{"formula": "Ca2Sn2SeS3", "sg": "I4/mmm", "xc": "r²SCAN+rVV10", "density [g/cm³]": 4.20, "energy above competing phases [meV/atom]": 60, "cohesive energy [eV/atom]": 4.34, "states at Fermi level [per eV per atom]": 0.00}
{"formula": "RbB5C", "sg": "P31", "xc": "r²SCAN+rVV10", "magnetic moment [μB per atom]": 0.00}
{"formula": "Zr6Ra2N9", "sg": "P-31m", "case": "(0001) surface", "xc": "r²SCAN", "surface energy [J/m²]": 0.20}
{"formula": "Sr4ScIrSb2O12", "sg": "R-3", "xc": "r²SCAN", "magnetic moment [μB per atom]": 0.00}
{"formula": "Sn3Co", "sg": "Cmce", "case": "(100) surface", "xc": "BEEF-vdW, on RPBE's structures", "adsorption energy of H by BEEF-vdW [eV]": 0.38, "adsorption energy of S by BEEF-vdW [eV]": -0.36, "adsorption energy of H less that of S by BEEF-vdW [eV]": 0.74}
{"formula": "K2TiS3", "sg": "C2/c", "xc": "r²SCAN+rVV10", "bulk modulus [GPa]": 31}
{"formula": "CaCdMn11Al7Si11O48As", "sg": "P1", "xc": "r²SCAN+U", "volume [Å³ per atom]": 10.1}
{"formula": "Lu5Ge3", "sg": "I4/mcm", "xc": "r²SCAN", "remark": "the magnetic order is undecided", "largest atomic moment [μB]": 0.10, "magnetisation [T]": 0.08, "size of the spin polarisation at Fermi level [%]": 14}
{"formula": "Zr2LiO2N", "sg": "P-3m1", "xc": "r²SCAN", "shear modulus [GPa]": 72, "Young's modulus [GPa]": 185}
{"formula": "AuIrNi4TaTe2", "sg": "C2/m", "case": "(100) surface", "xc": "r²SCAN", "remark": "on (100), next to Au", "barrier to splitting gaseous H2O in r2SCAN [eV]": 1.30, "barrier to splitting adsorbed H2O in r2SCAN [eV]": 1.55, "transition-state energy for splitting H2O in r2SCAN [eV]": 1.30, "energy of H2O's fragments side by side in r2SCAN [eV]": 0.94}
{"formula": "antifluorite SnMg2", "sg": "Fm-3m", "xc": "r²SCAN", "shear modulus [GPa]": 37, "Young's modulus [GPa]": 87, "observed": "shear modulus 34.2 GPa (single crystal, isotropic average of measured single-crystal elastic constants)"}
{"formula": "MgYSiO4F", "sg": "C2/c", "xc": "r²SCAN+U, at the ground state's structure", "estimated depth of Ce³⁺'s 5d level below the conduction band [eV]": 0.90}
{"formula": "AgMgYAs2", "sg": "P3m1", "xc": "r²SCAN+rVV10", "density [g/cm³]": 5.65, "cohesive energy [eV/atom]": 4.06}
{"formula": "NiP", "sg": "Cmcm", "xc": "r²SCAN", "formation energy [eV per atom]": -0.17}
{"formula": "ZnBe2Ir2", "sg": "P4/mbm", "xc": "a learned potential, on a structure that the potential relaxed and DFT didn't", "volume by a learned potential, on a structure that it relaxed and DFT didn't [Å³ per atom]": 11.19, "formation energy by a learned potential, on a structure that it relaxed and DFT didn't [eV per atom]": -0.467, "energy above rivals by a learned potential, on a structure that it relaxed and DFT didn't [meV per atom]": 38}
{"formula": "Cu13O7", "sg": "C2/m", "xc": "r²SCAN+U+rVV10", "density [g/cm³]": 6.21, "energy above competing phases [meV/atom]": 35}